PdBi2 [I4/mmm] was studied in r2SCAN meta-GGA, where its formation energy per atom equals -0.2 eV atom⁻¹. Zr₅Al₂AsN [C2/c, No. 15] (spin-orbit: if heavy) was studied in r2SCAN meta-GGA, where its r2SCAN resistivity of a square wire of width 8 nm at 300 K, including any spin-orbit correction equals 99.5 μΩ cm. Within r2SCAN meta-GGA, α-LiFe₅O₈ is found to have a cell volume per atom of 10 A^3/atom. When LiFe5O8 (P4332) is measured, the volume is 10.32 Å³/atom (diffraction). Within r2SCAN+rVV10, MgBe₇Te₈ [Cmc2₁, No. 36] is found to have a net magnetization of 0.0 μB/atom. Within HSE06, with r2SCAN's spin-orbit correction, SrSnS₂ [Pm, No. 6] (wavelength: 580, thickness: 500, diameter: 5, bias: 0, gap: HSE06, bands: semilocal) is found to have a calculated energy gap of the photodiode's absorbing layer of 0.93 eV. Within r2SCAN meta-GGA, La₃Mg [P4/mmm, No. 123] is found to have a calculated bandgap energy of 0.0 eV. Pb₂Si₃O₆(TeO₃)₂ [P2₁3, No. 198] was studied in r2SCAN meta-GGA, where its D_calc equals 5.82 g/cm3, its energy relative to the most stable decomposition products equals 51 meV/atom and its E_coh equals 5.09 eV atom⁻¹. In₄Se₅ [C2, No. 5] (temperature: 300) was studied in r2SCAN+rVV10, where its highest principal lattice thermal conductivity (LTC) at 300 K from an r2SCAN phonon BTE calculation equals 1.38 W/(m·K), its lattice contribution to the thermal conductivity at 300 K (directional average, single isotope per element, r2SCAN + BTE) equals 0.98 W/(m·K), its τ_4ph⁻¹/τ_tot⁻¹ for heat-carrying modes (r2SCAN-BTE, T = 300 K) equals 25.1 % and its r2SCAN BTE mean free path Λ50 at 50% thermal conductivity accumulation at 300 K equals 11.4 nm. Within r2SCAN+D4, the (0001) face of Li₄Ag₂Te₃ [P3̄m1, No. 164] is found to have a surface energy γ of 0.3 J m-2. Within optB86b-vdW, GeSe [C2/m, No. 12] is found to have a cell volume per atom of 24 A^3/atom. As measured, GeSe (Pnma) has a volume of 22.91 Å³/atom (diffraction). Within r2SCAN meta-GGA, hexagonal perovskite RbMgH₃ [P6₃/mmc, No. 194] is found to have a net magnetization of 0.0 μB/atom. Li5SrMgBi2Sb [R3m] was studied in Boltzmann equation in r2SCAN+rVV10 (remark: relaxed again to a volume 9% larger than its try's), where its off-diagonal fraction κOD/κL at 300 K (BTE, r2SCAN) equals 11.67 %, its lattice thermal conductivity anisotropy ratio κ_max/κ_min at 300 K (BTE, r2SCAN) equals 1.56, its minimum principal component of κph(300 K) from the BTE at the r²SCAN level equals 1.30 W/(m·K), its mean ratio of phonon line width to phonon frequency at 300 K (DFT-BTE, r2SCAN) equals 4.85 % and its lattice thermal conductivity (κxx + κyy + κzz)/3 at 300 K (r2SCAN, BTE) equals 1.79 W/(m·K). Within HSE06 hybrid DFT, NiPtSe₂Br₂ [P3̄m1, No. 164] is found to have a calculated direct band gap of 2.01 eV. Li2La2Y4Ga [I4/mmm] was studied in r2SCAN meta-GGA (remark: the magnetic order is undecided), where its net magnetization equals 0.0 μB/atom. Within r2SCAN+rVV10, GaGe₂As [R3m, No. 160] (temperature: 300) is found to have a lattice thermal conductivity κL in the c direction at 300 K from the phonon BTE with the r2SCAN functional of 36.43 W/(m·K). Within PBEsol, for one domain at 0 K, NaMgPO₄ [P6₃, No. 173] is found to have a magnitude of the longitudinal piezoelectric coefficient d33 along c of 6.5 pC/N. Ba3CeSe7 [Imm2] was studied in derived from AMSET without the carriers' screening of phonons (r2SCAN's bands fitted to HSE06's, with spin-orbit coupling), and from the phonons' Boltzmann equation (r2SCAN+rVV10), where its ZT_max (n-type, T = 600 K, κph scaled from 300 K) equals 0.030. Within r2SCAN meta-GGA, Al2GeO5 [Pnma] is found to have a net magnetization of 0.0 μB/atom. Within r2SCAN meta-GGA, the (112̄0) face of Mg₄P₆N₁₂Te [P6₃mc, No. 186] is found to have a surface energy γ of 1.3 J m-2. The (021) face of KNaAuSb [Pmmn, No. 59] was studied in r2SCAN+rVV10, where its surface energy γ equals 0.5 J m-2. AlSiCN [P3m1] was studied in r2SCAN, from the elastic constants, where its vL (polycrystal) equals 11.47 km/s, its polycrystalline shear wave velocity vs equals 6.97 km/s and its Debye temperature (TD) derived from the elastic tensor equals 1047 K. Within r2SCAN meta-GGA, LiAu₂Sb [Pmmn, No. 59] is found to have a r.m.s. velocity on the Fermi surface of 6.99 10⁵ m/s, an ωp,a of 3.74 eV, an unscreened plasma frequency along b of 3.15 eV and an intraband plasma frequency for c-axis polarisation of 4.16 eV. VMnCo₄Ge₂ [I4₁/amd, No. 141] was studied in phonons alone in PBEsol, with the spins held in order, at 300 K, where its intrinsic (phonon-limited) resistivity ρ at 300 K equals 207.81 μΩ cm and its phonon-limited electron mean free path at 300 K equals 2.3 nm. 3C-SiC [F4̄3m, No. 216] (carriers: holes) was studied in PBEsol, with the gap widened to HSE06's, where its ion-clamped dielectric constant (Eg increased to the HSE06 value) equals 6.3 and its static relative permittivity εr with the bandgap opened to match HSE06 equals 9.7.